carbon (Fd3̄m), ε_biax = +3.6% in the (001) plane, all other strains zero by DFT (r2SCAN) -> calculated energy band gap 3.22 eV [experimental value: unstrained C (diamond, Fd-3m): band gap = 5.4 eV (300 K)]
gold manganese nickel oxide (AuMn₂NiO₄) (Pmmm) by DFT (LDA) -> density ρ 8.756 g/cm3, mean distance to the closest neighbouring atom 2.021 Å, lattice constant a 2.916 Å, unit cell dimension b 4.164 Å, lattice parameter c 6.708 Å, average Ni-site bond length (6 nearest neighbors) 1.960 Å
Mg₄NSbCl₂ (I4̄m2) by AM05 -> conduction-band effective mass 0.17 m_e
Sn₂CGe (P3m1), ε_[0001] = +2%, uniaxial by DFT (PBE) -> cell volume per atom 23.0 Å3/atom
ordered AlP₀.₆As₀.₄ (Imm2) by GFN1-xTB (tight binding) -> Debye temperature from elastic constants 409.3 K
InBN₂ (P6̄m2) by vdW-DF2 -> cell volume per atom 17.4 Å3/atom
ordered Cd₀.₆₂₅Hg₀.₁₂₅Zn₀.₂₅Se (P3m1), ε_[0001] = +1%, uniaxial by Stillinger-Weber (force field) -> strain energy per atom 0.648 meV atom⁻¹, tension-positive uniaxial stress 0.778 GPa
IrCoAl4 (Cmmm), -0.75% uniaxial strain along [100] by DFT (PBEsol) -> cell volume per atom 15.7 Å3/atom
beta-tin Si (I41/amd), +1.2% uniaxial strain along [110] by DFT (r2SCAN) -> lowest Γ-point phonon frequency excluding acoustic modes (imaginary reported as negative) 125.5 1/cm
SnSi₂O₆ (C222), ε_[010] = +1%, uniaxial by DFT (LDA) -> lattice constant a 5.151 Å, unit cell dimension b 9.525 Å, lattice parameter c 5.785 Å, density ρ 3.170 g/cm3, mean distance to the closest neighbouring atom 1.636 Å, shortest center-to-vertex distance in the O coordination polyhedron 1.597 Å
TiCo6Ge6 (P6/mmm), -4.5% biaxial strain in the (0001) plane by MACE-MPA-0 (machine-learned potential) -> strain energy per atom 68.08 meV atom⁻¹, mean in-plane normal stress in the tension-positive convention -19.88 GPa
VO2(B) (C2/m) by DFT (PBE) -> lattice constant a 12.02 Å, unit cell dimension b 3.722 Å, lattice parameter c 6.428 Å, density ρ 4.005 g/cm3, mean distance to the closest neighbouring atom 1.816 Å, conventional unit cell angle β 107.0 ° [experimental value: a = 12.093, b = 3.702, c = 6.433 Å (on the paper's own axes), density = 4.05 g/cm³ (VO2(B))]